When Ba1 S1 Se3 Sr5 Te2 (space group Cm, #8) (-1.6% uniaxial strain along [100]) is calculated with DFT (r2SCAN), the cell volume per atom is 33 Å3/atom.

We ran HSEsol on Fe7 Mn2 (space group P-31m, #162) (remark: not the ground state; doubtful: the cells may be in different spin or electronic states, so their differences needn't come from the stated change) and found that its cell volume per atom is 10 Å3/atom.

When Pb5 S4 Se1 (space group R3m, #160) is calculated with DFT (r2SCAN), the cell volume per atom is 30 Å3/atom.

We ran PBEsol+D3(BJ) on AgAlSnS4 (space group I-4) and found that its cell volume per atom is 22 Å3/atom.

When Ag3 K1 Se4 Zr1 (space group P-43m, #215) (+0.8% uniaxial strain along [110]) is calculated with HISS, the cell volume per atom is 31 Å3/atom.

When Co1 Ge1 Li1 Ni1 (space group F-43m, #216) is calculated with DFT (r2SCAN), the cell volume per atom is 11 Å3/atom.

We ran hybrid DFT (HSE06) on C1 In1 O1 Y1 (space group P6_3mc, #186) and found that its cell volume per atom is 16 Å3/atom.

When Be4 S1 Se3 (space group Amm2, #38) is calculated with DFT (r2SCAN), the cell volume per atom is 17 Å3/atom.

When Hg4 Mg3 Se2 Te5 (space group R3m, #160) is calculated with PBE0+SOC, the cell volume per atom is 32 Å3/atom.

When Ge1 Hg1 In2 Sr1 (space group I4mm, #107) is calculated with rev-vdW-DF2, the cell volume per atom is 27 Å3/atom.

When TaPdGe (space group P-62m) is calculated with PET-OMat-S (machine-learned potential), the cell volume per atom is 16 Å3/atom.

We ran DFT-PBEsol on As1 Ba2 (space group I4/mmm, #139) and found that its cell volume per atom is 36 Å3/atom. As measured, As1 Ba2 (I4/mmm) has a volume of 38.07 Å³/atom (diffraction).

When Ag3 Au1 Zn4 Zr4 (space group Imm2, #44) is calculated with DFT (r2SCAN), the cell volume per atom is 18 Å3/atom.

We ran DFT (LDA) on In3 Sb2 Te6 Y1 (space group Cm, #8) and found that its cell volume per atom is 32 Å3/atom.

We ran mBEEF on HfTiSi (space group P-62m) and found that its cell volume per atom is 17 Å3/atom.

We ran DFT-PBEsol on Ge4 S1 Se4 Sn1 (space group R3m, #160) (remark: doubtful: it relaxed to a cell whose proportions differ from the given one's by over 8%) and found that its cell volume per atom is 22 Å3/atom.

We ran vdW-DF-cx on Br1 Cl2 Rb1 (space group R-3m, #166) and found that its cell volume per atom is 30 Å3/atom.

We ran DFT (r2SCAN) on Cd1 Rb2 Se4 Th1 (space group P2/m, #10) and found that its cell volume per atom is 32 Å3/atom.

We ran r2SCANh on Ge1 Se4 Sn1 (space group C2, #5) (-2% uniaxial strain along [100]) and found that its cell volume per atom is 30 Å3/atom.

When In2 Lu1 N4 Sc1 (space group I4/mmm, #139) (at 8 GPa) is calculated with r2SCAN+D3(BJ)-ATM+SOC, the cell volume per atom is 12 Å3/atom.

When Ti2MoNi (space group Cmmm) is calculated with SG4, the cell volume per atom is 14 Å3/atom.

We ran r2SCAN+rVV10 on Co1 Pd1 Si1 (space group P4/nmm, #129) and found that its cell volume per atom is 12 Å3/atom.

When Ba2SbAsO6 (space group Fm-3m) is calculated with DFT (r2SCAN), the cell volume per atom is 14 Å3/atom.

We ran PET-OMAD-S (machine-learned potential) on Pt3Ru3GeSi2 (space group P-62m) and found that its cell volume per atom is 14 Å3/atom.

When Al7 Ba2 Zn1 (space group P-4m2, #115) is calculated with DFT-PBEsol, the cell volume per atom is 23 Å3/atom.

When Be2 Bi1 P3 Sn2 (space group C2, #5) is calculated with PET-MAD-S 1.6 (machine-learned potential), the cell volume per atom is 22 Å3/atom.

We ran WC on Ni2 Ru1 W1 (space group P4/mmm, #123) and found that its cell volume per atom is 12 Å3/atom.

When Ge1 Ir1 (space group P6_3/mmc, #194) is calculated with LAK, the cell volume per atom is 17 Å3/atom. As measured, Ge1 Ir1 (Pnma) has a volume of 15.37 Å³/atom (diffraction).

When TaHfW3 (space group I4mm) is calculated with DFT-PBEsol, the cell volume per atom is 17 Å3/atom.

We ran DFT-PBEsol on rhombohedral BaTiO3 (+0.75% uniaxial strain along [11-20]) and found that its cell volume per atom is 13 Å3/atom. When unstrained BaTiO3 (R3m) is measured, the volume is 12.85 Å³/atom (diffraction).

We ran vdW-DF3-opt1 on Cd1 Hg3 Se4 (space group R3m, #160) and found that its cell volume per atom is 29 Å3/atom.

When Co1 Ga2 Se4 (space group I-42m, #121) (+1.5% biaxial strain in the (001) plane) is calculated with PET-OMat-S+D3(BJ) (machine-learned potential), the cell volume per atom is 24 Å3/atom.